Formula; Space group; Functional; Remark; Result; experimental value
Ti₄AuAg; Cmmm; PBEsol; -; lowest optical phonon at the zone centre (negative if imaginary) 62.14 cm⁻¹; -
zirconium germanate; Cmmm; rigid-ion Morse (force field); -; bulk modulus 275 GPa; ZrGeO4 (I41/a): bulk modulus 238 GPa (high-pressure angle-dispersive powder X-ray diffraction)
Ti₃Fe; Immm; PET-OMat-S (machine-learned potential); without LO-TO splitting; highest zone-center phonon 293 cm-1; -
ZrTi₂Se₆; P3̄m1; r2SCAN+D3(BJ); -; volume 23 Å³/atom; -